bowieite (Rh2S3): theory against experiment

Formation energy: experiment: -243 kJ/mol, or -0.504 eV/atom (formation enthalpy, orthorhombic, 298 K); -262.47 kJ/mol, or -0.54406 eV/atom (formation enthalpy, 298 K); -260 kJ/mol, or -0.54 eV/atom (formation enthalpy, 298 K, thermochemical tables) | calculated: BEEF-vdW -0.445 eV/atom; optB88-vdW -0.558 eV/atom; RPBE -0.377 eV/atom; PBE0 -0.75 eV/atom; DFT-LDA -0.651 eV/atom; HSEsol -0.797 eV/atom; HSE06 hybrid DFT -0.724 eV/atom; r2SCAN meta-GGA -0.626 eV/atom; MS2 -0.586 eV/atom; PET-OMat (a learned potential that was trained on PBE), at its own relaxed structure and not DFT's -0.465 eV/atom; DFT (PBEsol) -0.598 eV/atom; MACE-MPA-0 (a learned potential that was trained on PBE), at its own relaxed structure and not DFT's -0.429 eV/atom; DFT (PBE) -0.493 eV/atom; SCAN -0.648 eV/atom
Band gap: experiment: 0.8 eV (300 K, thermal activation) | calculated: revPBE 0.19 eV; r2SCAN meta-GGA 0.46 eV; CAM-B3LYP, on the r²SCAN structure 3.67 eV; DFT (PBE) 0.20 eV; DFT (PBEsol) 0.22 eV; HSE06 hybrid DFT 1.15 eV; mBJ, on the r²SCAN structure 0.73 eV; LC-ωPBE, on the r²SCAN structure 5.43 eV; TASK, on the r²SCAN structure 0.47 eV; revTPSS 0.40 eV; rVV10 0.18 eV; B3LYP, on the r²SCAN structure 1.52 eV; PBEsol-1/2, on the r²SCAN structure 0.38 eV; DFT-LDA 0.23 eV
Density: experiment: 6.4 g/cm³ (orthorhombic) | calculated: r2SCAN meta-GGA 6.37 g/cm³; r²SCAN+rVV10 6.43 g/cm³
Cohesive energy: experiment: 4.61 eV per atom | calculated: r²SCAN+rVV10 4.82 eV/atom; r2SCAN meta-GGA 4.57 eV/atom; RPA, on the r²SCAN structure 4.45 eV/atom; the RPA on formation and cohesion (on r²SCAN's orbitals) 4.45 eV/atom
Volume: experiment: 15.54 Å³/atom (diffraction) | calculated: SCAN 15.67 Å³/atom; revTPSS 15.63 Å³/atom; HSE06 hybrid DFT 15.45 Å³/atom; r²SCAN+D4 15.58 Å³/atom; LAK 16.64 Å³/atom; PET-OMATPES (a learned potential that was trained on r²SCAN), at its own relaxed structure and not DFT's 15.74 Å³/atom; r2SCAN meta-GGA 15.75 Å³/atom; optB88-vdW 16.09 Å³/atom; PBE0 15.47 Å³/atom; OFR2 15.57 Å³/atom; DFT-LDA 15 Å³/atom; AM05 15.25 Å³/atom; DFT (PBE) 15.92 Å³/atom; DFT (PBEsol) 15.29 Å³/atom